Simulation summary

NaCl-type lanthanum monotelluride by LDA => volume 32 Å³ per atom; vs experimental value: volume 33.11 Å³/atom (diffraction)
MoReS4 (Cm), +2.4% uniaxial strain along [010] by PBE+D3(BJ) => volume 17 Å³ per atom
ordered InAl0.5Ga0.5Se3 (P-6m2, #187) by GGA-PBEsol => volume 24 Å³ per atom
WMoS3Se (Cm) by GFN1-xTB (tight binding) (remark: doubtful: it relaxed to a cell whose proportions differ from the given one's by over 8%) => volume 18 Å³ per atom